Simulation summary

monoclinic HfO2 (space group P21/c), (010) surface, 7.8 Å thick film / HSE06 hybrid DFT / theoretical minimum direct band gap 3.004 eV; vs expt.: bulk HfO2 (monoclinic, P21/c): smallest direct gap 5.61 eV (powder, 300 K, diffuse reflectance)
Mo3Si5C8 (space group P3m1), N substituting for C (site 4 of 8), 4.17% N / r2SCAN meta-GGA / N(E) within ~0.4 eV of E_F 0.377 states/eV per atom
Sr2Ge (strontium germanide) (space group Pnma), (010) surface, 10.2 Å thick film / revPBE+D3 (remark: doubtful: it includes the strain energy of another functional's geometry) / surface energy σ 0.9 J/m^2
Cd3HgTe4 (space group Cm) / DFT-LDA (remark: doubtful: it includes the strain energy of another functional's geometry) / formation energy from the elements -0.2 eV per atom
Sr2TiSnO6 (strontium titanium tin oxide) (space group Fm-3m) / RPBE (remark: doubtful) / electron effective mass 2.75 m0
SbSI (space group Pnma), Se-for-I substitution, 1 out of 8 / DFT-LDA (remark: doubtful: the moment doesn't fit the electron count, so bands are partly filled on this k-mesh) / theoretical widest band gap in the vicinity of the Fermi level 1.198 eV / theoretical electronic gap between occupied and empty levels 0.000 eV; vs expt.: undoped SbSI (paraelectric, Pnma): optical gap 1.95 eV (300 K, optical absorption edge)
WS2 (tungsten sulfide), neutral vacant S site in a sheet, biaxial strain ε_∥ = +1.2%, cell size 36 atoms / DFT (PBEsol) / height difference Δz between the highest and lowest atoms 3.210 Å / average nearest-neighbor outward relaxation at the defect site -0.023 Å / maximum host-atom displacement Δr_max 0.080 Å
AlGaZnO4 (aluminum gallium zinc oxide) (space group Imma), Sb-for-Zn substitution, 1 out of 4 / r2SCAN meta-GGA / cell parameter a 5.755 Å / b-axis lattice constant 5.971 Å / c-axis lattice parameter 8.461 Å / average distance from the dopant site to its 4 nearest neighbors 2.194 Å / relative variation of the volume per atom 5.234 %
Al3BSb4 (space group P-43m) / DFT (PBE) / formation energy from the elements 0.1 eV per atom
rock-salt PbS, (001) surface, 8.9 Å thick film / r2SCAN meta-GGA / ionisation energy 4.5 eV; vs expt.: PbS (Fm-3m): ionisation energy 5 eV (photoemission threshold)
ordered RuGe0.75Si0.25 (space group R3), neutral Ru antisite on the Si site, 32-atom cell, chemical potentials of the pure elements / optB88-vdW (remark: doubtful: it includes the strain energy of another functional's geometry) / defect formation energy 2.5 eV
2H-CdI2, two-dimensional crystal, 3-layer slab / PBE+D3(BJ) / ionisation energy 6.2 eV
NbWS4 (niobium tungsten sulfide) (space group P-6m2), P-for-S substitution (next to 3 W), 1 out of 16 / PBE+D3(BJ) (remark: doubtful) / N(E) within ~0.4 eV of E_F 0.467 states/eV per atom
TiVSi4 (titanium vanadium silicide) (space group Amm2), (010) surface, 5.2 Å thick film / revPBE / N(E) within ~0.2 eV of E_F 0.750 states/eV per atom
tetragonal zircon BiVO4 (space group I41/amd), (110) surface, 10.3 Å film / DFT (PBEsol) / EA 5.2 eV
ThRhSi3 (space group I4mm), neutral Th interstitial, 25-atom cell, from the pure elements / r2SCAN+SOC (remark: doubtful: it includes the strain energy of another functional's geometry) / defect formation energy 7.2 eV
L12 ZrIr3 (space group Pm-3m) / DFT (PBE) / N(E) within ~0.2 eV of E_F 0.710 states/eV per atom / mean Fermi speed 4.989 10⁵ m/s
Y-Ga compound YGa2, (11-20) thin film, thickness ~13 Å, Li replacing the outermost Ga atoms / r2SCAN meta-GGA / theoretical VBM–CBM gap 0.0 eV
ordered InP0.5As0.5 (space group Cm), neutral vacant In site (site 5 of 6), 24-atom cell, chemical potentials of the pure elements / DFT (PBE) (remark: doubtful) / defect formation energy 3.5 eV
SrCd2As2 (space group P-3m1), neutral Cu interstitial, under +1.2% of biaxial strain in the (0001) plane (on the ordered crystal's own axes), 30-atom cell, from the pure elements / SevenNet-l3i5 (machine-learned potential) / defect formation energy 0.9 eV
Sn3SeTe2 (space group P-3m1) / SevenNet-0 (machine-learned potential) / formation energy from the elements -0.4 eV per atom
ordered Sn0.25Si0.75C (space group P-43m) / DFT (PBEsol) / static dielectric constant 12
BaZnOSe (space group Pm) / DFT (PBE) / formation energy from the elements -1.7 eV per atom
MgZnTe2 (space group P3m1), (11-20) surface, 4.4 Å film / DFT (PBEsol) / ionisation energy 5.8 eV
ordered Hf0.5Ti0.5N (space group Pmmn) / DFT (PBEsol) / cell parameter a 3.095 Å / b-axis lattice constant 4.375 Å / c-axis lattice parameter 6.163 Å
NaBiS2 (sodium bismuth sulfide) (space group R-3m) / DFT (PBE) / theoretical minimum direct band gap 1.589 eV; vs expt.: NaBiS2 (alloy, Fm-3m): band gap 1.4 eV (nanostructure, optical absorption)
ilmenite-type ZnSnO3 (space group R-3) / HSE06@PBE / theoretical VBM–CBM gap 3.0 eV; vs expt.: band gap 3.7 eV (powder, optical absorption)
ordered Ge0.5Si0.5O2 (space group Cmmm), Ga-for-Si substitution, 1 out of 4 / DFT-LDA / theoretical widest band gap in the vicinity of the Fermi level 3.163 eV / theoretical electronic gap between occupied and empty levels 0.000 eV
Mo-Al compound MoAl5 (space group P6322) / DFT (PBEsol) / N(E) within ~0.4 eV of E_F 0.193 states/eV per atom
Ta3Mo3N4 (tantalum molybdenum nitride) (space group P4mm) / r2SCAN+D3(BJ)-ATM / N(E) within ~0.4 eV of E_F 0.304 states/eV per atom
6H-ZnS, Cu-for-Zn substitution (site 2 of 3), 1 out of 18 / revPBE (remark: doubtful) / total spin magnetic moment of the cell 0.000 μB / maximum local spin moment 0.000 μB
ordered AlP0.25As0.75 (space group Amm2), neutral vacant As site (site 2 of 2), supercell of 32 atoms / DFT (PBEsol) (remark: doubtful: the moment doesn't fit the electron count, so bands are partly filled on this k-mesh) / total spin magnetic moment of the cell 0.556 μB / maximum local spin moment 0.048 μB